{"formula": "K3Sb2Cl9", "sg": "No. 150", "case": "ε_biax = +3% in the (0001) plane", "xc": "r2SCAN meta-GGA", "V/N [Å³ per atom]": 33.5}
{"formula": "MgCdPI", "sg": "No. 156", "case": "ε_biax = +1% in the (0001) plane", "xc": "r2SCAN+D3(BJ)", "V/N [Å³ per atom]": 31.1}
{"formula": "CdZn3SeTe3", "sg": "No. 156", "case": "at p = 3 GPa", "xc": "MACE-MPA-0 (machine-learned potential)", "V/N [Å³ per atom]": 28.3}
{"formula": "ZrSiO4", "sg": "F-43m", "xc": "rigid-ion Morse (force field)", "V/N [Å³ per atom]": 24.4, "observed": "ZrSiO4 (I41/amd): volume 10.97 Å³/atom (diffraction)"}
{"formula": "Heusler NiRh2Sn", "xc": "MACE-MPA-0 (machine-learned potential)", "V/N [Å³ per atom]": 14.7, "observed": "volume 14.44 Å³/atom (diffraction)"}
{"formula": "NbMoAl6", "sg": "No. 65", "xc": "DFT (PBEsol)", "V/N [Å³ per atom]": 15.2}
{"formula": "Sr3Ti2SnO9", "sg": "No. 123", "case": "-0.8% [001] uniaxial strain", "xc": "rigid-ion Morse (force field)", "V/N [Å³ per atom]": 12.5}
{"formula": "In2Bi", "sg": "P6/mmm", "xc": "DFT (PBE)", "V/N [Å³ per atom]": 29.6}
{"formula": "CrWB2", "sg": "No. 38", "case": "ε_biax = +1.2% in the (100) plane", "xc": "DFT (PBEsol)", "V/N [Å³ per atom]": 9.5}
{"formula": "In2GaAlSb4", "sg": "No. 156", "xc": "DFT (PBEsol)", "V/N [Å³ per atom]": 31.7}
{"formula": "Ca2InTaO6", "sg": "P4/mmm", "xc": "r2SCAN+D3(BJ)", "V/N [Å³ per atom]": 13.2}
{"formula": "Li3Ga", "sg": "No. 225", "xc": "PBE+D3", "V/N [Å³ per atom]": 15.1}